Ta5P3 (Pnma): theory against experiment

Volume
- calculated, DFT-r2SCAN: 15.51 Å³/atom
- measured: 15.42 Å³/atom (diffraction)